Measurements on bulk PtSb2 (Pa-3) find a band gap of 0.1 eV (indirect, approximate, optical absorption). With DFT-LDA, we obtain for the (001) surface plane of pyrite-type PtSb2 (space group #205) (13.1 Å thick film) (remark: doubtful: the gap is so narrow that the bands may be crossed or inverted) a calculated band gap of 0.03 eV.
In the lab, bulk YTaO4 (C2/c) shows a band gap of 5.0 eV (transmittance). With DFT (PBE), we obtain for the (010) surface of M-YTaO4 (space group C2/c) (5.5 Å film) a calculated band gap of 4.04 eV.
Measurements on NbYO4 (C2/c) find an optical gap of 4.4 eV (at an unstated temperature, from Tauc plots of transmittance, on a single crystal). Calculations on NbYO4 (space group #13) with r2SCAN meta-GGA yield a calculated band gap of 3.82 eV.
Calculations on LaLuAl2O6 (space group I-42m) with HSE06@PBE yield a calculated band gap of 5.58 eV.
Calculations on Al5In2AsSb6 (space group #8) with HSE06@PBE yield a calculated band gap of 1.30 eV.
Calculations on the (100) surface plane of Pt2GeSi (space group #31) (5.5 Å thick film) with DFT (PBE) yield a calculated band gap of 0.00 eV.
Calculations on LaScY2O6 (space group R3) with HSE06 hybrid DFT yield a calculated band gap of 5.77 eV.
Calculations on the (100) surface of MgZnTe2 (space group Pmn21) (8.9 Å film) with HSE06 hybrid DFT yield a calculated band gap of 3.11 eV.
With HSE06@PBE, we obtain for Sb2STe2 (space group #160) a calculated band gap of 0.64 eV.
Experiment gives bulk Ag2O (Pn-3m) a band gap of 1.2 eV (300 K). With PBE+D3(BJ), we obtain for the (111) surface plane of cubic Ag2O (space group #224) (11.1 Å thick film) a calculated band gap of 0.40 eV.
Calculations on an atomically thin sheet of Ga4TeSeS2 with PBE0+D3(BJ)-ATM yield a calculated band gap of 2.97 eV.
With DFT (PBEsol), we obtain for Ru2ZrHf (space group #225) a calculated band gap of 0.00 eV.
With HSE06@PBE, we obtain for Al5GaAs6 (space group #6) a calculated band gap of 2.07 eV.
Experimentally, Si0.5Ge0.5 (alloy, amorphous) has an optical gap of 1.45 eV (film, hydrogenated a-Si,Ge:H, about 50 at.% Ge, glow discharge, Tauc plot). Calculations on SiGe (space group #186) with HSE06@PBE yield a calculated band gap of 0.93 eV.
With DFT-LDA, we obtain for Sn2SiC (space group R3m) a calculated band gap of 0.00 eV.
With HSE06@PBE, we obtain for AlIn2P3 (space group #44) a calculated band gap of 2.13 eV.
Calculations on the (110) surface plane of WVSi4 (space group #12) (11.7 Å thick film) with r2SCAN meta-GGA yield a calculated band gap of 0.00 eV.
Calculations on the (010) surface plane of Ga2Al2P2AsSb (space group #8) (6.0 Å thick film) with HSE06@PBE (remark: doubtful: the step to a band edge, which was taken from another method's bands, may not hold here) yield a calculated band gap of 0.75 eV.
As measured, bulk TiZrO4 (alloy, Pbcn) has a band gap of 3.65 eV (diffuse reflectance at room temperature). Calculations on the (100) surface plane of TiZrO4 (space group #31) (3.9 Å thick film) with HSE06 hybrid DFT yield a calculated band gap of 5.91 eV.
With TPSS, we obtain for the (100) surface of Sc2AlN3 (space group Cmc21) (16.0 Å film) a calculated band gap of 1.03 eV.
With DFT-LDA, we obtain for Cd6Zn2S3Se5 (space group #8) a calculated band gap of 0.86 eV.
Calculations on Zn6Be4SeS3Te6 (space group #6) with DFT (PBE) yield a calculated band gap of 0.53 eV.
Calculations on a sheet of Sb4S3Te3 (space group Cm) (1 layer) with HSE06@PBE yield a calculated band gap of 1.23 eV.
In experiments on bulk Al2O3 (θ, C2/m), the band gap is 7.4 eV. Calculations on the (001) surface plane of theta-Al2O3 (space group #12) (11.0 Å thick film) with HSE06@PBE yield a calculated band gap of 4.52 eV.